Simulation summary

Compound; Space group; Case; Functional; Remark; Volume [Å³/atom]; experimental value
InGa3N3Sb; Cm; (001) biaxial strain, ε = +1.2%; SevenNet-l3i5 (machine-learned potential); -; 19; -
Hf3Zr2N4; C2/m; external pressure of 2.5 GPa; DFT-r2SCAN; -; 13; -
ordered ZnS0.8Te0.2; I-4; -; DFT-r2SCAN; -; 21; -
ordered CdS0.8Se0.2; I4/m; -; MACE-MPA-0 (machine-learned potential); -; 21; -
Ge6H14O5; C2; external pressure of 3 GPa; CHGNet 0.3.0+D3(BJ) (machine-learned potential); -; 10; -
ordered Ti0.5Hf0.5N; R-3m; external pressure of 4 GPa; TM; -; 10; -
InAl2N2Sb; P3m1; -; PET-OMAD-S (machine-learned potential); -; 17; -
PbBeS2; R-3m; external pressure of 1.5 GPa; DFT-PBEsol; -; 18; -
ordered Sn0.5Si0.5N; P-6m2; -; DFT (LDA); -; 14; -
CaCu6As2; P4/mmm; -; CHGNet 0.3.0 (machine-learned potential); doubtful: it relaxed to a cell whose proportions differ from the given one's by over 8%; 15; -
ordered Ag2CdSi0.5Ge0.5S4; Pm; (001) biaxial strain, ε = +1%; DFT-HSE06; -; 23; -
NiFe3O6; Cmmm; -; DFT-PBEsol; "not the ground state; doubtful: the cells may be in different spin or electronic states, so their differences needn't come from the stated change"; 9; -
B19 TiAu martensite; -; external pressure of 7.5 GPa; MACE-MPA-0 (machine-learned potential); -; 16; TiAu (Pm-3m) at ambient pressure: volume 17.23 Å³/atom (diffraction)
La2CoNiCu2Si4; P4mm; (110) biaxial strain, ε = +1.5%; DFT-PBEsol; -; 16; -
Ag2HfSeO6; R3; -; DFT-PBEsol; -; 13; -
TiRu4Ge3; I4/mmm; -; DFT-HSE06; -; 14; -
MgCd6Se5Te2; R3m; -; DFT-r2SCAN; -; 30; -
Al3B4N6As; R3m; (0001) biaxial strain, ε = +0.8%; DFT-r2SCAN; -; 9; -
Co2AlSi2; P-3m1; (0001) biaxial strain, ε = -3%; DFT-PBEsol; -; 12; -
xenon; P63/mmc; -; HSE06+D3; doubtful: two programs disagree under rVV10; 72; -
PdIn2; Fm-3m; -; DFT-HSE06; -; 22; -
La2InO2; I4/mmm; (001) biaxial strain, ε = -0.8%; r2SCAN+SOC; -; 24; -
ordered Mg0.5Hg0.5S; Cm; (001) biaxial strain, ε = +2%; DFT-PBEsol; -; 24; -
PdCu15; P-6m2; -; DFT-HSE06; -; 12; -
MnP-type zirconium monotelluride; -; external pressure of 3 GPa; DFT (LDA); -; 23; ZrTe (Pnma) at ambient pressure: volume 24.20 Å³/atom (293 K, diffraction)
NbWCo10; P312; -; optPBE-vdW; -; 12; -
η-AuSn4; Ccce; uniaxially strained by +2% along [010]; DFT (LDA); -; 25; unstrained AuSn4 (Aea2): volume 24.84 Å³/atom (diffraction)
double perovskite Sr2TiMoO6; Fm-3m; -; LAK; -; 13; -
Zr6PdSn; P3; -; DFT-r2SCAN; -; 21; -
Cd3Zn3SeTe5; P2/m; external pressure of 3 GPa; CHGNet 0.3.0 (machine-learned potential); -; 25; -
Mo5Ru3Ni2; Cm; external pressure of 10 GPa; DFT-PBEsol; -; 13; -
W2Ru2Cu3Ni; Cm; -; DFT-r2SCAN; -; 13; -